Formula & Symmetry & System & experiment & Functional & Computed smallest direct gap [eV] \\
\hline
zinc blende InAs & - & -2% biaxial strain parallel to (001) & unstrained InAs (sphalerite, F-43m): band gap = 0.36 eV (at Γ) & PBEsol0 & 0.332 \\
trigonal ordered PbSe$_{0.5}$Te$_{0.5}$ & P3m1 & - & PbSe0.5Te0.5 (alloy, Fm-3m): band gap = 0.3 eV (300 K, optical gap) & GLLB-SC & 2.014 \\
orthorhombic perovskite TiBaO$_3$ & - & - & TiBaO3 (P4mm): smallest direct gap = 3.05 eV (298 K, optical absorption) & GW (G₀W₀@LDA) & 3.900 \\
orthorhombic ordered Cd$_{0.25}$Zn$_{0.75}$S$_{0.5}$Se$_{0.5}$ & Cmm2 & +0.8% biaxial strain parallel to (100) & - & GGA-PBE & 1.094 \\
tetragonal ordered AlAs$_{0.5}$Sb$_{0.5}$ & P-4m2 & - & - & B3LYP & 1.851 \\
trigonal ordered Ge$_{0.75}$Si$_{0.25}$ & P3m1 & - & - & rSCAN & 0.310 \\
ordered W$_{0.5}$Mo$_{0.5}$O$_3$ & - & sheet, ε$_{biax}$ = -1.5% in plane & - & GGA-PBEsol & 1.908 \\
ordered GeS$_{0.5}$Se$_{0.5}$ & - & sheet, ε$_{biax}$ = +2% in plane & - & HSE06@PBE & 1.695 \\